{"formula": "PtRuTe4", "sg": "P2/m, #10", "xc": "DFT-r2SCAN", "O2 uptake by weight in the first reaction step [%]": 11.9}
{"formula": "BaNi2Si2", "sg": "Cmcm", "xc": "r2SCAN+rVV10", "calculated electronic band gap [eV]": 0.00}
{"formula": "KMnS2", "sg": "C2/c", "xc": "r2SCAN+rVV10", "ΔE_f [eV/atom]": -1.13}
{"formula": "post-aragonite SrCO3", "xc": "r2SCAN+rVV10", "mean atomic volume [A^3/atom]": 11.4, "observed": "SrCO3 (Pnma): volume 12.76 Å³/atom (diffraction)"}
{"formula": "MnOs(CN)2", "sg": "R-3m", "xc": "DFT-r2SCAN", "mass per unit volume [g/cm3]": 7.29, "decomposition energy (negative if stable) [meV/atom]": 403, "cohesive energy [eV/atom]": 5.83, "density of states at the Fermi energy [per eV per atom]": 0.33}
{"formula": "NaGaTe2", "sg": "I4/mcm, #140", "xc": "r2SCAN+rVV10", "mass per unit volume [g/cm3]": 5.10, "decomposition energy (negative if stable) [meV/atom]": -6, "cohesive energy [eV/atom]": 3.00}
{"formula": "Sr11Re4O24", "sg": "I4_1/a, #88", "xc": "DFT-r2SCAN", "ΔE_f [eV/atom]": -2.70}
{"formula": "Ag2ZnHfTe4", "sg": "P-42m, #111", "xc": "DFT-HSE06", "calculated electronic band gap [eV]": 2.20}
{"formula": "Co2(PO4)F", "sg": "I41/amd", "xc": "r2SCAN+rVV10", "energy of the lowest non-ferromagnetic order relative to the ferromagnetic state [meV per magnetic atom]": -20}
{"formula": "Ba2LuUO6", "sg": "Fm-3m, #225", "xc": "DFT-r2SCAN", "mass per unit volume [g/cm3]": 8.00, "decomposition energy (negative if stable) [meV/atom]": -82, "cohesive energy [eV/atom]": 6.66}
{"formula": "Ac2CoVO6", "sg": "C2/m, #12", "case": "species: H2O O2", "xc": "DFT-r2SCAN", "−ΔE_rxn for H2O uptake [eV per molecule]": 1.40, "H2O uptake by weight in the first reaction step [%]": 1.4, "−ΔE_rxn for O2 uptake [eV per molecule]": 4.90, "O2 uptake by weight in the first reaction step [%]": 2.4}
{"formula": "ScTiN2", "sg": "R-3m, #166", "xc": "DFT-PBE", "mass per unit volume [g/cm3]": 4.83, "cohesive energy [eV/atom]": 6.81, "density of states at the Fermi energy [per eV per atom]": 0.34}